{"compound": "PbSbO2Br", "space_group": "I4mm", "method": "QSGW", "lowest direct quasiparticle bandgap at the QSGW level [eV]": 3.80, "measured": "PbSbO2Br (alloy, I4/mmm): band gap 2.67 eV (UV/Vis diffuse reflectance)"}
{"compound": "In2O2(CO3)", "space_group": "Cm", "method": "QSGW", "lowest direct quasiparticle bandgap at the QSGW level [eV]": 5.36}